CuMoTi2 [Fm-3m, No. 225] by GGA-PBEsol → V/N 15 Å3/atom
ordered Cs0.5Rb0.5KPtTe2 [C2, No. 5] by HISS → V/N 35 Å3/atom
Ti4Sr4O11 [Pmm2, No. 25] by r²SCAN → V/N 13 Å3/atom
BiNb6Sb [Pm-3, No. 200] by r²SCAN → V/N 19 Å3/atom
Sc2ZrTi3Nb2C8 [C2/m] by GGA-PBEsol → V/N 11 Å3/atom
VCrRbCl6 [P312, No. 149] by r²SCAN → V/N 28 Å3/atom
Al2RuCo3Nb4 [C2, No. 5] by PET-OMat-S (machine-learned potential) → V/N 15 Å3/atom
Bi2TeSe2 [Cm, No. 8] by optB86b-vdW → V/N 31 Å3/atom [expt.: Bi2TeSe2 (R-3m): volume = 29.43 Å³/atom (diffraction)]